crystal & space group & case & method & remark & result & expt. \\
\hline
TlGaSb$_2$ & P$\bar{4}$m2, No. 115 & - & DFT (PBEsol) & - & density 6.626 g/cm³; mean distance to the nearest neighbour 2.723 Å; lattice constant a 4.493 Å; lattice constant c 6.426 Å; mean distance from the Ga site to its 4 nearest neighbours 2.682 Å & - \\
ScAlN$_2$ & C2/m, No. 12 & - & DFT-LDA & - & hole mass (harmonic mean over directions) 0.415 m_e & - \\
hexagonal close-packed Ir & - & (0001) plane strained biaxially by -1% & PET-MAD-S 1.6 (machine-learned potential) & - & volume 14.2 Å³ per atom & unstrained Ir (Fm-3m): volume = 14.15 Å³/atom (diffraction) \\
VMn$_5$P$_4$ & Cmc2$_1$, No. 36 & - & DFT (PBE) & - & net magnetic moment 0.73 μB per atom & - \\
BeCd4Zn3Te8 & Pm & +1% biaxial strain in the (100) plane & PBE+D3(BJ) & - & mean electron effective mass 0.11 electron masses & - \\
ZrPtSe$_4$ & P2/c, No. 13 & ε$_{biax}$ = +1% in the (100) plane, all other strains zero & PET-MAD-S 1.6+D3(BJ) (machine-learned potential) & without LO-TO splitting & highest zone-center phonon frequency 241 cm⁻¹ & - \\
AlN & - & nanosheet, uniaxially strained by -0.8% along a shortest lattice vector & DFT (PBEsol) & - & ionization potential 5.42 eV & - \\
FeAl & Pm-3m & -2% uniaxial strain along [001] & MACE-MPA-0 (machine-learned potential) & without LO-TO splitting & highest zone-center phonon frequency 303 cm⁻¹ & - \\
orthorhombic WTe$_2$ & - & - & rev-vdW-DF2 & - & volume 26.0 Å³ per atom & - \\
In2AlGaO6 & Cm & -1.5% biaxial strain in the (100) plane & SevenNet-0 (machine-learned potential) & - & volume 12.4 Å³ per atom & - \\
Mn$_2$FeCoNi$_{12}$ & I4/mmm, No. 139 & - & PET-OMat-S (machine-learned potential) & - & volume 11.1 Å³ per atom & - \\
MnHg$_2$Te$_3$ & Cm, No. 8 & [010]–[001] shear strain: +4.5% & optB86b-vdW+U & - & net magnetic moment 0.00 μB per atom & - \\